Calculated properties

Calculations on TaZrC2 (space group P4/mmm) with SevenNet-0 (machine-learned potential) yield a bulk elastic modulus of 300 GPa. With LDA, we obtain for GaAl2B3Sb6 (space group P3m1) a V/N of 22.5 Å3/atom. With LDA, we obtain for GeSi7 (space group R3m) (ε_biax = +2% in the (0001) plane) a calculated VBM–CBM gap of 0.30 eV. Calculations on Cu2AlTi (space group P4mm) with PBEsol yield a N(E) within ~0.2 eV of E_F of 0.643 states/eV per atom, an average band velocity magnitude at E_F of 3.620 10⁵ m/s, an isotropically averaged Drude plasma energy of 4.662 eV, an unscreened plasma energy in the basal plane of 4.408 eV, an intraband plasma frequency ω_p (E ∥ c) of 5.132 eV and a ⟨ρλ⟩ (orientational average) of 10.11 10⁻¹⁶ Ω m². Calculations on WMo3Te8 (space group Imm2) with rVV10 (remark: doubtful) yield an electron effective mass of 0.54 m_e. Calculations on B1 rubidium iodide with PBEsol yield a m_h* (harmonic average over directions) of 1.054 m_e. Calculations on Sn4S7Se (space group R3m) (under uniaxial strain of +0.75% in the [1-100] direction) with PBE (remark: doubtful) yield a m_h* (harmonic average over directions) of 0.974 m_e. With PET-MAD-S 1.6+D3(BJ) (machine-learned potential), we obtain for YSc3Al4N8 (space group R-3m) a Voigt–Reuss–Hill shear modulus of 161.9 GPa, an aggregate Young's modulus Y (VRH) of 388.0 GPa, a C11 of 445.9 GPa, a C12 of 113.3 GPa, a C13 of 78.25 GPa and a C33 of 496.7 GPa. With PBE+D3(BJ), we obtain for MoW3Se4Te4 (space group Pmm2) (under uniaxial strain of -2% in the [001] direction) a d_max from W to its first coordination shell of 2.709 Å and an average strain perpendicular to the loading direction of 0.407 %. With PBEsol, we obtain for Al5Ga2As7 (space group C2) (remark: doubtful) an electron effective mass of 0.32 m_e. Calculations on rutile hafnium oxide with LDA yield a V/N of 12.2 Å3/atom. In the lab, HfO2 (P21/c) shows a volume of 11.53 Å³/atom (diffraction). With RPBE, we obtain for BaIrO3 (space group Pm-3m) a formation energy from the elements of -1.50 eV per atom.